First-principles data

## Cs2TeI4 [I4/mmm], (101) surface, 12.9 Å film
r2SCAN+D3(BJ)-ATM results
surface energy σ: 0.1 J/m²

## ordered Ba0.5Sr1.5Zn [C2/m, no. 12], neutral zinc-site vacancy (site 1 of 2), 36-atom simulation cell
r2SCAN results
DOS within ~0.4 eV of E_F: 1.142 states/eV per atom

## Ag3SbSe3 [R-3, no. 148], phosphorus incorporated on the antimony sublattice, substitution level 1/4
LDA results
remark: doubtful: it includes the strain energy of another functional's geometry
ΔE_sub: 1.5 eV

## lanthanum scandium oxide (LaScO3) [P21/m, no. 11], (001) surface plane, t_film = 6.4 Å
PBEsol results
calculated smallest valence-to-conduction band gap at the same k-point: 3.454 eV
experimental value: bulk LaScO3 (Pnma): band gap 6.0 eV (onset of optical conductivity)

## ZrTaCSn [P-3m1, no. 164], (11-20) surface plane, t_film = 8.2 Å
r2SCAN results
electron work function: 3.8 eV

## HfSb2 [I4/mcm]
PBEsol results
elastic stiffness coefficient c33: 143.5 GPa
elastic stiffness coefficient c44: 53.44 GPa
ν_VRH: 0.267
longitudinal sound velocity v_l (polycrystalline): 4.139 km/s
polycrystalline transverse sound velocity: 2.334 km/s
Debye characteristic temperature from elastic data: 271.4 K

## hafnium sulfide (HfS3) [P21/m, no. 11], rhodium incorporated on the hafnium sublattice, substitution level 1/8
r2SCAN+D3(BJ) results
lattice constant a: 5.020 Å
b-axis lattice constant: 3.620 Å
c: 9.103 Å
⟨d_NN⟩ (dopant site, 8-fold coordination): 2.678 Å
volumetric strain based on volume per atom: 0.884 %

## V4PS8 [F-43m, no. 216], neutral sulfur-site vacancy (4-fold site), 26-atom supercell, referenced to the pure elements
r2SCAN results
remark: doubtful: it includes the strain energy of another functional's geometry
ΔE_f: 1.3 eV

## intermetallic HfZr2Ag [P4/mmm, no. 123]
r2SCAN results
V/N: 21 Å³ per atom

## magnesium aluminum oxide (MgAl4O7) [C2/c, no. 15], neutral magnesium-site vacancy, 48-atom simulation cell
r2SCAN results
net μ_spin per cell: 2 Bohr magnetons
largest on-site spin moment: 0.578 Bohr magnetons

## ordered InP0.625As0.375 [P3m1, no. 156], neutral antisite indium on the phosphorus sublattice (site 1 of 5), 48-atom simulation cell
PBEsol results
remark: doubtful: the moment doesn't fit the electron count, so bands are partly filled on this k-mesh
calculated electronic gap between occupied and empty levels: 0.000 eV

## potassium titanium ruthenium oxide (K2TiRuO6) [Fm-3m, no. 225], neutral oxygen-site vacancy, 40-atom supercell, referenced to the pure elements
PBEsol results
ΔE_f: 2.3 eV